Calculated properties

r2SCAN predicts that PbZnSe₂ (P4/mmm, no. 123) has a volume of 24.6 Å³ per atom.

HSE06+D3 gives As2Se3S (Cm) a volume of 24.7 Å³ per atom.

SevenNet-0 (machine-learned potential) gives Hf₃Si₄C₇ (R3m, no. 160) a volume of 12.6 Å³ per atom.

PBEsol gives Ga₂InP₃ (P3m1, no. 156) a volume of 21.8 Å³ per atom.

SevenNet-l3i5 (machine-learned potential) gives FeRu₃ (I4/mmm, no. 139) (remark: not the ground state) a volume of 13.2 Å³ per atom.

r2SCAN gives Li₄HF₃ (Pm3̄m, no. 221) (ε_[111] = +1.5%, uniaxial) a volume of 8.0 Å³ per atom.

rVV10 gives C₄H₁₀Se (P1, no. 1) ((010)-plane biaxial strain: +1.5%) a volume of 9.3 Å³ per atom.

AM05 gives WO3 (P21/c) a volume of 13.9 Å³ per atom. Experiment gives WO3 (P4/nmm) a volume of 13.83 Å³/atom (diffraction).